Calculated properties

At the MACE-MPA-0 (machine-learned potential) level, Nb$_{7}$NiSi$_{8}$ in Pm shows an incompressibility of 176 GPa. At the r²SCAN level, GeZrO4 in Cmmm shows an incompressibility of 228 GPa. In experiments on GeZrO4 (I41/a), the bulk modulus is 238 GPa (high-pressure angle-dispersive powder X-ray diffraction). At the PBE+D3(BJ) level, InBNAs in P$\bar{6}$m2 shows an incompressibility of 62 GPa. According to PBE+D3(BJ), TlGaSeTe in P$\bar{6}$m2 has an incompressibility of 26 GPa. At the PBE level, Eu$_{3}$CdO$_{4}$ in Pm$\bar{3}$m shows an incompressibility of 95 GPa. At the PBE level, MoRu$_{2}$Al in Fm$\bar{3}$m shows an incompressibility of 244 GPa. At the SevenNet-l3i5 (machine-learned potential) level, Ta$_{2}$Al$_{3}$C$_{4}$ in P6$_{3}$/mmc shows an incompressibility of 206 GPa. At the PBEsol level, AlGa$_{2}$PAs$_{2}$ in Imm2 shows an incompressibility of 74 GPa.